Calculated properties

* Pt(001)/tetragonal zirconia-structured HfO2(101): r2SCAN+rVV10 interfacial separation 1.67 angstrom
* orthorhombic zinc germanium nitride: r2SCAN+rVV10 cell volume per atom 11 Å^3/atom; vs measured: volume = 11.40 Å³/atom (diffraction)
* CaGeN2(100)/CaMg2N2(10-11) heterojunction: r2SCAN+rVV10 with HSE06 band edges VBO (CaGeN2 − CaMg2N2) -0.312 eV, CBO (CaGeN2 − CaMg2N2) 0.391 eV
* PtSe2(0001)/Ta2Ni(110) stack: r2SCAN+rVV10 work of separation 2.53 J/m^2, shortest nearest-neighbour distance across the interface 2.53 angstrom, Φ(PtSe2) − Φ(Ta2Ni) 0.980 eV
* t-HfO2(100)/PbS(110) stack: r2SCAN+rVV10 work of separation 0.851 J/m^2, shortest nearest-neighbour distance across the interface 2.30 angstrom, interfacial dipole shift -0.208 eV
* Ca4N2S in Pnma: an estimate of the branch point (r2SCAN+rVV10) E_CNL − EV 1.27 eV
* HfS3(001)/Li3Sb(110) heterojunction: r2SCAN+rVV10 with HSE06 band edges VBO (HfS3 − Li3Sb) -1.86 eV, CBO (HfS3 − Li3Sb) -0.946 eV
* Zn(0001)/BaO-terminated BaZrO3(001): r2SCAN+rVV10 interfacial separation 2.77 angstrom
* β-Al0.25In0.25Ga1.5O3/β-Al1.5Ga0.5O3, (001) orientation, at the in-plane lattice constant of β-Al0.5Ga1.5O3: a dielectric-dependent hybrid + spin-orbit coupling (remark: this method failed a lab check: barrier for holes) VBO (β-Al0.25In0.25Ga1.5O3 − β-Al1.5Ga0.5O3) 0.351 eV
* PtSTe/HfNCl vdW heterojunction: r2SCAN+rVV10 with HSE06 band edges (remark: this method failed a lab check: barrier for holes) VBO (HfNCl − PtSTe) -2.54 eV
* Al(100)/CoSn2(110) stack: r2SCAN+rVV10 work of separation 1.89 J/m^2, shortest nearest-neighbour distance across the interface 2.36 angstrom, Φ(Al) − Φ(CoSn2) -0.130 eV
* InS(100)/rhombohedral LaAlO3(10-14) stack: r2SCAN+rVV10 work of separation 0.591 J/m^2, shortest nearest-neighbour distance across the interface 2.12 angstrom, interfacial dipole shift 1.42 eV
* Ge2ON2(110)/MoSe2(0001) heterojunction, lattice match 2: r2SCAN+rVV10 with HSE06 band edges VBO (Ge2ON2 − MoSe2) -1.78 eV, CBO (Ge2ON2 − MoSe2) 1.28 eV
* Fm-3m Mg2Si(111) on C2/c ZrMo2O8(20-1): r2SCAN+rVV10 with HSE06 band edges VBO (Mg2Si − ZrMo2O8) 3.84 eV, CBO (Mg2Si − ZrMo2O8) 0.0502 eV
* F-43m AlSb(110) on Fm-3m MgS(100): r2SCAN+rVV10 with HSE06 band edges VBO (AlSb − MgS) 1.53 eV, CBO (AlSb − MgS) -0.750 eV
* AlP0.25Sb0.75/Hg0.3125Mg0.6875Se, (110) orientation, at the in-plane lattice constant of AlP0.25Sb0.75: HSE06 + spin-orbit coupling VBO (AlP0.25Sb0.75 − Hg0.3125Mg0.6875Se) 1.34 eV, theoretical band gap Eg of AlP0.25Sb0.75 1.37 eV, theoretical band gap Eg of Hg0.3125Mg0.6875Se 1.92 eV
* Bi2Sn2O7(110)/Si3Ge(112) [diamond structure (110)] stack: r2SCAN+rVV10 work of separation 1.43 J/m^2, shortest nearest-neighbour distance across the interface 1.63 angstrom, interfacial dipole shift -0.0353 eV
* ZrN(100) deposited on IrF3(01-12): r2SCAN+rVV10 with HSE06 band edges (remark: this method failed a lab check: a barrier's change between two metals on one substrate) barrier height ΦBn 2.22 eV, barrier height ΦBp 1.01 eV
* TaTe4(110)/Ca2ZnN2(110) stack: r2SCAN+rVV10 (remark: this method failed a lab check: work of separation) work of separation 0.533 J/m^2
* Tl(10-11)/hexagonal Si3N4(10-10) stack: r2SCAN+rVV10 shortest nearest-neighbour distance across the interface 2.26 angstrom, interfacial dipole shift -2.32 eV
* TiB2(0001) deposited on CaMoO4(001), lattice match 2: r2SCAN+rVV10 with HSE06 band edges (remark: this method failed a lab check: a barrier's change between two metals on one substrate) barrier height ΦBn 0.520 eV, barrier height ΦBp 4.30 eV
* Mo2GaC(0001)/Zn2PN3(100) stack: r2SCAN+rVV10 (remark: this method failed a lab check: work of separation) work of separation 2.55 J/m^2
* Na(100)/cubic GeTe(100) stack: r2SCAN+rVV10 shortest nearest-neighbour distance across the interface 3.09 angstrom, interfacial dipole shift -1.29 eV
* P63mc CdS(10-10) on I4/mmm Ba2PbO4(001): r2SCAN+rVV10 with HSE06 band edges VBO (CdS − Ba2PbO4) 0.557 eV, CBO (CdS − Ba2PbO4) 0.339 eV